## N1 Ta1 W1 (No. 156)
GGA-PBEsol results
300 K lattice-scattering resistivity in the basal plane: 40.90 uOhm cm
ρph(300 K) along c: 28.06 uOhm cm
electron-phonon coupling strength λ: 1.653
electron MFP at 300 K: 1.974 nm

## In2AlN3 (P-3m1)
WC+SOC results
calculated minimum direct energy gap: 1.169 eV

## xenotime yttrium phosphate (No. 141)
GGA-PBEsol results
remark: without LO-TO splitting
highest optical phonon frequency at Γ: 1039 cm⁻¹
experiment: highest zone-centre phonon = 1056 cm⁻¹ (295 K, micro-Raman)

## N4 Sc3 Zr1 (No. 221)
GGA-PBE results
polycrystalline transverse sound velocity: 5.743 km/s
Debye temperature from elastic constants: 833.3 K

## Al2 Ni1 Ru1 (No. 123)
PET-OMat-S (machine-learned potential) results
mean atomic volume: 12.9 Å3/atom

## γ-titanium aluminide (No. 123), -2.4% uniaxial strain along [110], other dimensions held
GGA-PBEsol results
electron-phonon coupling strength λ: 0.449
electron MFP at 300 K: 5.116 nm

## ZnO (F-43m)
GGA-PBEsol results
bulk modulus: 145 GPa
experiment: ZnO (wurtzite, P63mc): bulk modulus = 142.4 GPa

## K2NiF6 (Fm-3m)
r²SCAN results
mean atomic volume: 14.3 Å3/atom

## B1 tantalum carbide
GGA-PBEsol results
length of lattice vector a: 4.440 Å
ρ: 14.64 g cm⁻³
average nearest-neighbor distance: 2.220 Å
average nearest-neighbor distance around Ta (CN = 6): 2.220 Å
experiment: a = 4.446 Å (NaCl type (B1)), density = 14.65 g/cm³ (NaCl type, X-ray)

## MoW7 (Im-3m)
GGA-PBEsol results
mean atomic volume: 15.6 Å3/atom

## Ag1 Mo3 (No. 65)
SevenNet-0 (machine-learned potential) results
remark: without LO-TO splitting
highest optical phonon frequency at Γ: 150 cm⁻¹

## Al1 Ba1 Ge1 H1 (No. 156), -1% biaxial strain in the (0001) plane
CHGNet 0.3.0+D3(BJ) (machine-learned potential) results
energy difference ΔE with respect to the unstrained lattice: 1.234 meV atom⁻¹
average in-plane normal stress (+ tensile, − compressive): -0.891 GPa

## As1 B3 N4 (No. 215)
GFN1-xTB (tight binding) results
frequency of the lowest Γ-point optical mode (negative values denote imaginary frequencies): -155.7 cm⁻¹

## Mo1 Nb1 (No. 221)
GGA-PBEsol results
ρ: 9.625 g cm⁻³
average nearest-neighbor distance: 2.766 Å
length of lattice vector a: 3.194 Å
mean distance d_avg of the 8 nearest atoms from the Nb site: 2.766 Å

## zinc-blende beryllium telluride, +3.6% biaxial strain in the (110) plane
SCAN results
energy difference ΔE with respect to the unstrained lattice: 23.64 meV atom⁻¹
average in-plane normal stress (+ tensile, − compressive): 4.464 GPa

## Ga1 In1 N1 Sb1 (No. 160)
vdW-DF-cx results
remark: doubtful
mean Fermi velocity ⟨vF⟩: 4.403 10⁵ m/s